DFT-LDA gives rhombohedral AgCrSeTe (space group R3m) ((0001) plane strained biaxially by -1.5%) (remark: doubtful: it includes the strain energy of another functional's geometry) an E_strained − E_unstrained of -2.355 meV atom⁻¹.
GGA-PBE predicts that rhombohedral bismuth ruthenium aluminum oxide BiRuAl2O6 (space group R3) (same cell size and shape as BiRuFe2O6) has an average DOS within approximately ±0.2 eV of the Fermi level of 0.444 states/eV per atom, a spin polarisation near the Fermi level of -98.41 % and a maximum spin magnetic moment on a single atom of 0.853 Bohr magnetons.
SevenNet-0 (machine-learned potential) predicts that tetragonal lithium bismuth lead oxide LiBiPb2O6 (space group P4/mmm) has a formation enthalpy of -0.83 eV atom⁻¹.
GGA-PBEsol predicts that cubic scandium titanium oxide Sc2Ti2O7 (space group Fd-3m) (remark: without LO-TO splitting) has a maximum zone-center phonon frequency (no LO-TO splitting) of 817 1/cm.
GGA-PBE gives In7GaAsSb7 (space group R3m) (+2.4% uniaxial strain along [0001]) a lattice parameter a of 4.602 Å, a lattice parameter c of 92.64 Å, a mass per unit volume of 5.280 g/cm3, a mean NN distance of 2.816 Å, a shortest center-to-vertex distance in the Ga coordination polyhedron of 2.739 Å and a longest Ga–neighbour distance in the first coordination sphere of 2.783 Å.
GGA-PBEsol predicts that BaHfSi3O9 (space group P-6c2) (+1.6% biaxial strain in the (0001) plane, other dimensions held) (remark: doubtful) has a mh* (harmonic average over directions) of 2.890 m₀.
GGA-PBE gives orthorhombic rubidium nickel telluride Rb2NiTe2 (space group Immm) an electron effective mass of 0.55 m₀.
GGA-PBE predicts that a sheet of In2GaSb3Te9 (remark: doubtful) has an E_vac − E_CBM of 4.57 eV.
PBEsol+SOC predicts that a sheet of Al2SeS has a calculated direct band gap of 2.591 eV.
WC gives a 2D slab of BiSbS3 (same cell size and shape as BiSbSe3) a calculated bandgap energy of 0.52 eV.
DFT-LDA gives orthorhombic BaSrTiSnO6 (space group Pmmm) ((100) plane strained biaxially by -1.2%) a mh* (harmonic average over directions) of 1.028 m₀, an E_strained − E_unstrained of 4.778 meV atom⁻¹ and an average of the two in-plane principal stresses (tension taken as positive) of -4.866 GPa.
MACE-MPA-0 (machine-learned potential) predicts that tetragonal ordered Mg0.5Zn0.5O (space group I4_1/amd) has a V/N of 9.9 Å3/atom.
LAK gives B1 hafnium nitride a V/N of 11.8 Å3/atom. In experiments on HfN (Fm-3m), the volume is 11.53 Å³/atom (diffraction).
PBE+D3(BJ) gives β-bismuth monoiodide ((100) plane strained biaxially by +1.2%) a V/N of 40.0 Å3/atom. In the lab, unstrained BiI (C2/m) shows a volume of 39.78 Å³/atom (diffraction).
Stillinger-Weber (force field) predicts that orthorhombic ordered HgS0.25Te0.75 (space group Pmm2) has a frequency of the lowest Γ-point optical mode (negative values denote imaginary frequencies) of 40.18 1/cm.
DFT-LDA predicts that CuIn2Al3O8 (space group Cm) (-0.8% biaxial strain in the (001) plane) has a magnetic moment of 0.00 μ_B/atom.
GGA-PBE gives AlGa (space group P4/mmm) (at 8 GPa) an average Fermi velocity of 15.32 10⁵ m/s.
GGA-PBEsol gives ScSbGe2Te2 (space group P4mm) (+0.5% biaxial strain in the (001) plane) an εzz (z normal to the (001) plane) of -0.439 %.
MACE-MPA-0 (machine-learned potential) predicts that monoclinic platinum nickel silicide PtNi3Si4 (space group Pm) ((010) plane strained biaxially by +2.4%) has a V/N of 13.1 Å3/atom.
CHGNet 0.3.0 (machine-learned potential) gives CdZn2S2Se (space group I-4m2) (+2% uniaxial strain along [100], other dimensions held) an E_strained − E_unstrained of 2.122 meV atom⁻¹ and a tension-positive uniaxial stress of 1.496 GPa.
GGA-PBEsol predicts that rhombohedral ordered Mg0.75Hg0.25Te (space group R3m) has a mass per unit volume of 4.827 g/cm3, a mean NN distance of 2.793 Å, a lattice parameter a of 4.579 Å, a lattice parameter c of 44.56 Å and a ⟨dNN⟩ (Mg site, 4-fold coordination) of 2.791 Å.
rev-vdW-DF2 gives trigonal Ge2Ga2Te5 (space group P-3m1) ((0001) plane strained biaxially by -2.4%) a lattice parameter a of 4.023 Å, a lattice parameter c of 17.02 Å, a mass per unit volume of 6.422 g/cm3, a mean NN distance of 2.815 Å, a shortest center-to-vertex distance in the Te coordination polyhedron of 2.717 Å and a longest Te–neighbour distance in the first coordination sphere of 3.071 Å.
GGA-PBEsol gives wurtzite GaP (space group P63mc) a polycrystalline longitudinal sound velocity of 6.093 km s⁻¹, a polycrystalline shear wave velocity of 3.552 km s⁻¹ and a Debye temperature from elastic constants of 431.7 K. Measurements on GaP (F-43m) find a longitudinal speed of sound of 6.32 km/s (298 K), a transverse speed of sound of 3.75 km/s and a Debye temperature of 436 K (calorimetric, low-temperature limit).
MACE-MPA-0 (machine-learned potential) predicts that monoclinic sodium manganese tin telluride Na2MnSnTe4 (space group Cm) (remark: without LO-TO splitting) has a maximum zone-center phonon frequency (no LO-TO splitting) of 168 1/cm.
GGA-PBE predicts that rhombohedral Ti3Nb2C2N3 (space group R3m) ((0001) plane strained biaxially by +2.25%) has a lattice parameter a of 3.139 Å, a lattice parameter c of 37.26 Å, a mass per unit volume of 6.197 g/cm3, a mean NN distance of 2.188 Å, a shortest center-to-vertex distance in the C coordination polyhedron of 2.174 Å and a longest C–neighbour distance in the first coordination sphere of 2.204 Å.
PBE+D3(BJ) gives hexagonal AlBNAs (space group P-6m2) a bulk elastic modulus of 81 GPa.
PBE+rVV10L predicts that trigonal HfSSe (space group P3m1) (remark: doubtful: it includes the strain energy of another functional's geometry) has a formation enthalpy of -1.48 eV atom⁻¹.
GGA-PBEsol gives spinel MgNi2O4 (spin-unpolarized) a V/N of 9.8 Å3/atom.
WC predicts that cubic lanthanum indium oxide La3InO (space group Pm-3m) (same cell size and shape as Pr3InO) has an average DOS within approximately ±0.2 eV of the Fermi level of 0.587 states/eV per atom.
DFT-LDA gives trigonal Ti2PtS4Se2 (space group P-3m1) an average DOS within approximately ±0.2 eV of the Fermi level of 0.244 states/eV per atom.
rev-vdW-DF2 gives trigonal ordered Al0.5In0.5N (space group P3m1) a mass per unit volume of 5.752 g/cm3, a mean NN distance of 1.996 Å, a lattice parameter a of 3.239 Å, a lattice parameter c of 16.19 Å and an average distance from the In site to its first coordination shell of 2.126 Å.
GFN1-xTB (tight binding) predicts that orthorhombic B5N2P3 (space group Imm2) has a bulk elastic modulus of 220 GPa.